Calculated properties

## dimolybdenum carbide [No. 166]
DFT (r2SCAN) results
min. optical phonon freq. at Γ (imag. as negative): 153.4 cm⁻¹
basal-plane ρe-ph at 300 K: 12.82 uOhm cm
c-axis electron-phonon resistivity at 300 K: 18.82 uOhm cm
λe-ph: 0.504
electronic mean free path ℓ at 300 K: 6.005 nm
experiment: Mo2C (Pbcn): electron–phonon coupling constant 0.51 (polycrystal, by McMillan's formula, inverted McMillan formula); Mo2C (hexagonal, P63/mmc): resistivity 71 μΩ cm, resistivity 41 μΩ cm (single crystal, along c, approximate, annealed at 2200 C for 4 h)

## Ga3AlBP5 [Imm2]
DFT (r2SCAN) results
min. optical phonon freq. at Γ (imag. as negative): 84.56 cm⁻¹
isotropic average of the lattice thermal conductivity tensor at 300 K: 28.33 W m-1 K-1
directionally averaged lattice thermal conductivity at 300 K without isotope scattering: 29.52 W m-1 K-1

## h-boron nitride, (0001) biaxial strain, ε = +2.4%
rev-vdW-DF2 results
min. optical phonon freq. at Γ (imag. as negative): 54.81 cm⁻¹
isotropic average of the lattice thermal conductivity tensor at 300 K: 523.9 W m-1 K-1
in-plane (⊥ c) lattice thermal conductivity at 300 K: 780.5 W m-1 K-1
directionally averaged lattice thermal conductivity at 300 K without isotope scattering: 612.2 W m-1 K-1
experiment: unstrained BN (hexagonal, P63/mmc): thermal conductivity 0.19 W/(cm K), or 19 W/(m K) (ceramic, 323 K, hot-pressed, parallel to pressing direction), thermal conductivity 585 W/(m K) (in the basal plane, bulk, boron-10 isotopically enriched)

## BaScGeF [No. 129]
SevenNet-0 (machine-learned potential) results
min. optical phonon freq. at Γ (imag. as negative): 60.30 cm⁻¹

## MgLu3O [No. 221]
rev-vdW-DF2 results
min. optical phonon freq. at Γ (imag. as negative): 94.68 cm⁻¹

## LiTlZrF6 [P312], +3% biaxial strain in the (0001) plane, other dimensions held
DFT-PBEsol results
min. optical phonon freq. at Γ (imag. as negative): 40.55 cm⁻¹
average ε∞: 2.310
zero-frequency electronic refractive index (directional average): 1.520
ne − no: 0.018

## Ge2Si5C [No. 25]
DFT-PBEsol results
min. optical phonon freq. at Γ (imag. as negative): 90.23 cm⁻¹

## Sc3In2GaN6 [P3m1]
DFT (r2SCAN) results
min. optical phonon freq. at Γ (imag. as negative): 58.04 cm⁻¹
average ε∞: 6.256
zero-frequency electronic refractive index (directional average): 2.501